PET-OMat-S (machine-learned potential) run on Ge2Sb2Se2Te3 (Cm, #8), +0.5% strain applied along the [100] axis finished: atomic volume = 30.9 Å³/atom
SevenNet-l3i5 (machine-learned potential) run on CrMnSi2 (P21, #4), +3% strain applied along the [010] axis finished: atomic volume = 11.9 Å³/atom
PET-MAD-S 1.6 (machine-learned potential) run on HfNb3N4 (Pmm2, #25), (010) biaxial strain, ε = +0.75% finished: atomic volume = 11.0 Å³/atom
r2SCAN run on GaAl2AsSb2 (Imm2, #44), at a pressure of 6 GPa finished: atomic volume = 24.9 Å³/atom
MACE-MPA-0+D3(BJ) (machine-learned potential) run on LiCH3O3 (Pna21, #33), (001) biaxial strain, ε = -0.5% finished: atomic volume = 9.9 Å³/atom
MACE-MPA-0 (machine-learned potential) run on Sr2TiSnO6 (P4/mmm, #123) finished: atomic volume = 13.0 Å³/atom
PET-OMat-S (machine-learned potential) run on TaRuAlCo (Pmmm, #47) finished: atomic volume = 14.1 Å³/atom
r2SCAN run on Ru3PtNiSi5 (P4mm, #99) finished: atomic volume = 12.5 Å³/atom
PBE run on CuGaO2 (copper gallium oxide) (P3m1, #156) finished: atomic volume = 12.5 Å³/atom; vs expt.: CuGaO2 (R-3m): volume 11.32 Å³/atom (diffraction)
LDA run on MoP (P63/mmc) finished: atomic volume = 14.0 Å³/atom; vs expt.: MoP (P-6m2): volume 14.35 Å³/atom (diffraction)
PBEsol run on Mg3SeTe2 (Imm2, #44), (010) biaxial strain, ε = +1.5% finished: atomic volume = 31.3 Å³/atom
r2SCAN run on HfZr3O8 (C222, #21) finished: atomic volume = 14.2 Å³/atom
LDA run on HfZrGa (Ima2) finished: atomic volume = 18.9 Å³/atom
PBE run on HfTiO4 (Pnc2), -2.4% biaxial strain in the (001) plane finished: atomic volume = 11.4 Å³/atom
LDA run on Sb3AlAs4 (Pmm2, #25) finished: atomic volume = 23.6 Å³/atom
PBE+U run on Bi3VTaO9 (P21, #4) finished: atomic volume = 13.7 Å³/atom
PET-OMAD-S (machine-learned potential) run on Ge2Bi2STe4 (Cm, #8) finished: atomic volume = 29.9 Å³/atom
r2SCAN run on TiMoVN3 (Imm2, #44), at a pressure of 3 GPa finished: atomic volume = 9.4 Å³/atom
PBE run on Pd2NiGa (Pmm2) finished: atomic volume = 14.1 Å³/atom
r2SCAN run on HfAg5Sn2 (Pmm2), +1% biaxial strain in the (100) plane finished: atomic volume = 19.7 Å³/atom
MACE-MPA-0 (machine-learned potential) run on Lu3NiGa5 (P-62m, #189), -0.5% strain applied along the [0001] axis finished: atomic volume = 18.4 Å³/atom
PBE run on InGa2AlSb4 (Cm, #8), +1.5% strain applied along the [100] axis finished: atomic volume = 31.9 Å³/atom
SevenNet-0 (machine-learned potential) run on Zn2TiSnO6 (R3, #146) finished: atomic volume = 11.3 Å³/atom
LDA run on NiPt (P-6m2, #187), +2.4% strain applied along the [0001] axis finished: atomic volume = 12.9 Å³/atom